First-principles data

| Compound | Space group | Theory | Result | observed |
|---|---|---|---|---|
| AlCrSe3 | P21/m, #11 | r2SCAN+rVV10 | volume 23 Å³ per atom | - |
| YScCu3 | Cmcm, #63 | r²SCAN | resistivity times mean free path along worst axis 25.9 ×10⁻¹⁶ Ω m² | - |
| Hf2Sn | Pnma, #62 | r²SCAN | states at the Fermi level per eV per atom of its element (Hf 5d) 0.84; states at the Fermi level per eV per atom of its element (Sn 5s) 0.010; states at the Fermi level per eV per atom of its element (Sn 5p) 0.13 | - |
| Sr2Au7Bi | P-4m2 | r²SCAN | states at the Fermi level 0.31 per eV per atom | - |
| Fe4Rh5Pt | P4/mmm, #123 | r²SCAN | wavelength (dip in reflectance) 540 nm; reflectance (dip in reflectance) 58 % | - |
| orthorhombic lanthanum scandate | Pnma, #62 | HSE06 | computed band gap 5.8 eV | band gap 6.0 eV (onset of optical conductivity) |
| Mo2Cr3Fe | R-3m | r²SCAN | elastic constant (C11) 375 GPa; elastic constant (C12) 204 GPa; elastic constant (C13) 172 GPa; elastic constant (C33) 379 GPa; elastic constant (C44) 75.0 GPa; elastic constant (C14) 15.7 GPa | - |
| Co3Ir2 | R-3m, #166 | r²SCAN | states at Fermi level with spin-orbit coupling 1.02 per eV per atom; cohesive energy with spin-orbit coupling 5.28 eV/atom | - |
| Zr6In2N | Fm-3m, #225 | r²SCAN | colour CIELAB (L*) 75; colour CIELAB (a*) -1; colour CIELAB (b*) -6; colour CIELAB (C*) 6 | - |
| Ba6AuGa2N | P21/c, #14 | r²SCAN | site moments (Ga) 0.43 μB | - |
| Yb2Pd3Ga9 | C2/c, #15 | r²SCAN | reflectance (450 nm) 64 %; reflectance (550 nm) 64 %; reflectance (633 nm) 62 %; reflectance (650 nm) 62 % | - |
| o-MAX ScMo2AlC2 | - | r²SCAN | field gradient Vzz (Sc) 0.73 ×10²¹ V/m²; field gradient's asymmetry (Sc) 0.00; quadrupole coupling size (Sc) 3.87 MHz; highest NQR line (Sc) 0.829 MHz; field gradient Vzz (Mo) 0.52 ×10²¹ V/m²; field gradient's asymmetry (Mo) 0.00 | - |
| BiBr2Cl | C2/m | r²SCAN | r2SCAN gap without the coupling 3.15 eV | - |
| Y3In3HfTe8 | R-3m, #166 | r2SCAN+rVV10 | field gradient Vzz (Hf) -5.80 ×10²¹ V/m²; field gradient's asymmetry (Hf) 0.00; quadrupole coupling size (Hf) 472 MHz; highest NQR line (Hf) 101 MHz | - |
| Zr3Ir | I-42m | r²SCAN | reflectance (450 nm) 52 %; reflectance (550 nm) 59 %; reflectance (633 nm) 60 %; reflectance (650 nm) 60 % | - |
| Cs2AgAuCl6 | Fm-3m, #225 | r2SCAN+rVV10 | mean Bader charge (Cs) 0.87 e; mean Bader charge (Ag) 0.76 e; mean Bader charge (Au) 0.76 e; mean Bader charge (Cl) -0.55 e | - |
| C12H12CuN2O6S | C2/c, #15 | r2SCAN+rVV10 | electrons per atom (filled shells, C 2p) 2.7; band centre from the valence band top (filled shells, C 2p) -5.25 eV; electrons per atom (filled shells, O 2p) 5.0; band centre from the valence band top (filled shells, O 2p) -3.62 eV; electrons per atom (filled shells, S 3p) 1.2; band centre from the valence band top (filled shells, S 3p) -6.23 eV | - |
| KMo2O2F9 | P2/c, #13 | r2SCAN+rVV10 shifted to the HSE06 gap | refractive index at long wavelengths 1.71; electronic permittivity 2.93; refractive index at 589 nm 1.74; birefringence at long wavelengths 0.114; birefringence at 589 nm 0.121; Abbe number 37 | - |
| Sr2NpO4 | Pbam, #55 | r²SCAN | magnetisation 0.31 T | - |
| Nb5Ir4Au | P4/mmm, #123 | r²SCAN | states at Fermi level with spin-orbit coupling 0.76 per eV per atom | - |
| HfPt2Au | Pmmn, #59 | r²SCAN | volume 17 Å³ per atom | - |
| CaPdO3 | Pnma, #62 | r²SCAN | nearest neighbours (Pd–O) 2.01 Å; nearest neighbours (Ca–O) 2.27 Å | - |
| Mg5Ni4Cu | P4/mmm, #123 | r²SCAN | mean Bader charge (Mg) 1.56 e; mean Bader charge (Ni) -1.60 e; mean Bader charge (Cu) -1.40 e | - |
| (C4H4N2)(C6H2O4Cl2) | P-1, #2 | r2SCAN+rVV10 | quadrupole coupling size (Cl) 71.4 MHz; highest NQR line (Cl) 35.8 MHz | - |